DFT results

Within PBE+D3, monoclinic AlB3N2P2(0 1 0) surface (Cm) (4.6 Å film) is found to have an E_vac − E_VBM of 5.47 eV. Experimentally, CsI (Pm-3m) has an ionisation energy of 6.45 eV (photoelectric threshold). The (001) surface of CsI (Fm-3m) (15.3 Å film) was studied in PBEsol, where its E_vac − E_VBM equals 5.48 eV. Within PBEsol, monoclinic Pb3Sn2S5(0 1 0) surface (C2/m) (5.8 Å film) is found to have an E_vac − E_VBM of 4.31 eV. A nanosheet of rhombohedral indium(II) selenide (R3m) (2 layers) was studied in PBE0@PBE, where its E_vac − E_VBM equals 6.33 eV. trigonal diyttrium dioxide sulfide(11-20) surface (7.5 Å film) was studied in LDA, where its E_vac − E_VBM equals 4.80 eV. Within PBEsol, orthorhombic HfSnO4(1 0 0) surface (Cmmm) (6.7 Å film) is found to have an E_vac − E_VBM of 7.72 eV. monoclinic ordered Ge0.4Si0.6(0 0 1) surface (C2/m) (10.6 Å film, hydrogen-capped) was studied in AM05, where its E_vac − E_VBM equals 4.73 eV. Within LDA, a nanosheet of monoclinic ordered Cd0.5Zn0.5Cl2 (P2/m) (1 layer) is found to have an E_vac − E_VBM of 8.13 eV. The (100) surface of HfO2 (P42/nmc) (9.0 Å film) was studied in PBE, where its E_vac − E_VBM equals 5.02 eV. Within r²SCAN+rVV10, trigonal ordered Mg0.5Zn0.5O(11-20) surface (P3m1) (6.6 Å film) is found to have an E_vac − E_VBM of 6.04 eV. orthorhombic ordered Sn0.5Ge0.5O2(0 1 0) surface (Cmmm) (6.6 Å film) was studied in PBE+D3, where its E_vac − E_VBM equals 7.67 eV. When SiO2 (amorphous) is measured, the ionisation energy is 9.4 eV. Within PBE+D4, alpha-quartz silicon(IV) oxide(0001) surface (P3221) (5.5 Å film) is found to have an E_vac − E_VBM of 8.25 eV. Within LDA, trigonal ordered HgSe0.5Te0.5(11-20) surface (P3m1) (4.4 Å film) is found to have an E_vac − E_VBM of 5.42 eV. tetragonal zirconium(IV) oxide(1 0 1) surface (11.8 Å film) was studied in LDA, where its E_vac − E_VBM equals 7.13 eV. 2H-aluminum monophosphide(10-10) surface (16.8 Å film) was studied in HSE06, where its E_vac − E_VBM equals 6.14 eV. Within r²SCAN+D3(BJ), a nanosheet of orthorhombic WMoSe2Te2 (Pmn21) (1 layer) (remark: doubtful) is found to have an E_vac − E_VBM of 4.56 eV. A nanosheet of triclinic MnSb2F12 (P-1) (2 layers) was studied in rVV10, where its E_vac − E_VBM equals 7.94 eV. monoclinic ordered Hf0.5Zr0.5O2(0 1 0) surface (Pc) (5.2 Å film) was studied in rev-vdW-DF2, where its E_vac − E_VBM equals 7.51 eV. Within RPBE+D3, a nanosheet of rhombohedral ordered InSe0.5S0.5 (R3m) (4 layers) (remark: doubtful) is found to have an E_vac − E_VBM of 5.86 eV. The (0 0 1) surface of scheelite-type strontium molybdate(VI) (I41/a) (12.2 Å film) was studied in PBE, where its E_vac − E_VBM equals 7.18 eV. Within PBE, zincblende Si0.5Ge0.5(1 1 0) surface (4.0 Å film, hydrogen-capped) is found to have an E_vac − E_VBM of 5.04 eV. Within PBE0@PBE, monoclinic ordered MgSe0.4Te0.6(1 0 0) surface (C2/m) (13.7 Å film) is found to have an E_vac − E_VBM of 6.05 eV. Within LDA, a nanosheet of hexagonal boron monophosphide (P-6m2) (3 layers) is found to have an E_vac − E_VBM of 5.48 eV. Within rev-vdW-DF2, a nanosheet of monoclinic ordered Sb2Se1.5Te1.5 (Cm) (1 layer) (remark: doubtful) is found to have an E_vac − E_VBM of 5.36 eV. A nanosheet of tetragonal plumbous oxide (P4/nmm) (1 layer) was studied in rVV10, where its E_vac − E_VBM equals 4.75 eV. Within HSE06@PBE, the (0001) surface of alpha-Ga2O3 (R-3c) (4.5 Å film) is found to have an E_vac − E_VBM of 7.45 eV. Experimentally, GaSe (P-6m2) has an ionisation energy of 5.4 eV (ultraviolet photoemission in ultrahigh vacuum). A sheet of beta-GaSe (P63/mmc) (4 layers) was studied in rev-vdW-DF2, where its E_vac − E_VBM equals 5.42 eV. Within RPBE, trigonal BaCd2P2(10-11) surface (P-3m1) (6.9 Å film) is found to have an E_vac − E_VBM of 3.44 eV. As measured, SbNa3 (P63/mmc) has an ionisation energy of 3.1 eV (film, photoelectric threshold energy, photoemission threshold). cubic SbNa3(1 1 0) surface (10.7 Å film) was studied in HSE06@PBE, where its E_vac − E_VBM equals 3.56 eV. Within r²SCAN, a nanosheet of rhombohedral BiSbTe3 (R3m) (2 layers) (remark: doubtful) is found to have an E_vac − E_VBM of 4.86 eV. Within LDA, rhombohedral cadmium metagermanate(11-20) surface (R-3c) (5.3 Å film) is found to have an E_vac − E_VBM of 6.50 eV. A sheet of Pt3SSe5 (R3) (2 layers) was studied in r²SCAN+rVV10 (remark: doubtful), where its E_vac − E_VBM equals 5.34 eV.